DFT results

nickel dioxide (NiO$_2$), 2D sheet, under an in-plane biaxial strain of +1.5% by PBEsol → ionization potential 8.03 eV
hcp niobium by ADP (force field) (remark: doubtful: it relaxed to a cell whose proportions differ from the given one's by over 8%) → volume per atom 17.2 Å³/atom [measured: Nb (Im-3m): volume = 17.98 Å³/atom (diffraction)]
magnesium mercury zinc telluride (MgHgZnTe$_3$) (space group P3m1) by PET-OMAD-S (machine-learned potential) → elastic stiffness constant C$_{44}$ 11.09 GPa, ν$_{VRH}$ 0.352, polycrystalline P-wave velocity 3.143 km/s, polycrystalline transverse sound velocity 1.504 km/s, Debye characteristic temperature from elastic data 158.7 K
FeCoNi$_2$ intermetallic (space group Pmm2) by PBE → volume per atom 11.1 Å³/atom
chromium molybdenum oxide (CrMoO$_6$) (space group P4mm) by PW91 (remark: doubtful: it relaxed to a cell whose proportions differ from the given one's by over 8%) → ΔH$_f$ -1.72 eV per atom
cubic barium titanate by WC (remark: doubtful) → hole effective mass m$_h$* harmonically averaged over directions 1.101 m_0
hafnium zirconium carbide (Hf$_2$ZrC$_3$) (space group P-3m1) by PBEsol → volume per atom 12.4 Å³/atom
AlIn$_4$GaTe$_3$Se$_3$, 2D sheet, under an in-plane biaxial strain of +1.5% by PBE → hole effective mass m$_h$* harmonically averaged over directions 2.153 m_0, strain energy 3.257 meV per atom, average in-plane stress (tensile positive) 0.903 N/m
indium lithium oxide (InLi$_3$O$_2$) (space group Cmme) by PBE → mean density of states in a window of roughly ±0.4 eV centred on E$_F$ 0.140 states/eV per atom
yttrium gallium aluminum nitride (YGa$_2$AlN$_4$) (space group Pm) by PBE (remark: doubtful: it includes the strain energy of another functional's geometry) → ΔH$_f$ -0.80 eV per atom
ordered CdS$_{0.5}$Se$_{0.5}$ (space group P4/nmm) by PBEsol → calculated density 6.599 g/cm^3, mean nearest-neighbour distance 2.696 angstrom, a-axis length 3.910 angstrom, lattice parameter c 11.06 angstrom, ⟨d$_{NN}$⟩ (Cd site, 6-fold coordination) 2.765 angstrom
Cs$_6$OCl$_4$ (space group R-3c) by PBE → a-axis length 13.58 angstrom, lattice parameter c 16.95 angstrom, calculated density 3.516 g/cm^3, mean nearest-neighbour distance 3.135 angstrom, minimum first-shell coordination distance d$_{min}$ of Cl 3.474 angstrom, longest center-to-vertex distance in the Cl coordination polyhedron 3.905 angstrom [measured: a = 13.247, c = 16.58 Å (diffraction)]
Cu$_2$WS$_2$Se$_2$, 2D sheet, under an in-plane biaxial strain of +0.8% by HSEsol → calculated min. direct gap 2.620 eV
ZrPtSi (space group F-43m) by PBE → volume per atom 19.2 Å³/atom [measured: ZrPtSi (Pnma): volume = 16.17 Å³/atom (295 K, diffraction)]
ordered W$_{0.5}$Mo$_{0.5}$S$_2$, 2D sheet, -1% uniaxial strain along the shortest lattice vector by revPBE → ionization potential 5.74 eV
gold indium chloride (AuInCl$_4$) (space group C2/m) by LDA (VWN) → calculated bandgap energy 0.71 eV
hcp molybdenum by r2SCAN → mean density of states in a window of roughly ±0.2 eV centred on E$_F$ 1.188 states/eV per atom, average Fermi velocity 5.390 10⁵ m/s, E − E$_{bcc}$ 485.8 meV per atom
Ni$_3$Ag$_3$Sn$_2$ intermetallic (space group Pm) by r2SCAN (remark: doubtful: it includes the strain energy of another functional's geometry) → ΔH$_f$ 0.09 eV per atom
chromium nitride (CrN) (space group I4/mmm) by PBEsol → volume per atom 8.4 Å³/atom [measured: CrN (Fm-3m): volume = 8.92 Å³/atom (diffraction)]
barium strontium hafnium oxide (Ba$_2$SrHf$_3$O$_9$) (space group P4/mmm) by PBE (remark: doubtful) → ΔH$_f$ -3.38 eV per atom
wurtzite indium antimonide by BLYP → lowest zone-center optical phonon frequency (negative if imaginary) 31.75 cm-1
trigonal lithium niobate, uniaxial strain ε = -2% along [11-20] by PBEsol → hole effective mass m$_h$* harmonically averaged over directions 1.808 m_0, strain energy 2.335 meV per atom, stress along the uniaxial loading direction (positive for tension) -3.442 GPa
NbW3S7Se (space group P3m1) by r2SCAN+D3(BJ) → a-axis length 3.223 angstrom, lattice parameter c 24.78 angstrom, calculated density 7.058 g/cm^3, mean nearest-neighbour distance 2.431 angstrom, minimum first-shell coordination distance d$_{min}$ of S 2.407 angstrom, longest center-to-vertex distance in the S coordination polyhedron 2.446 angstrom
ordered Nb$_{0.5}$Ta$_{0.5}$Te$_2$ (space group R3m), under 1.5 GPa by vdW-DF-C09 → mean density of states in a window of roughly ±0.2 eV centred on E$_F$ 0.848 states/eV per atom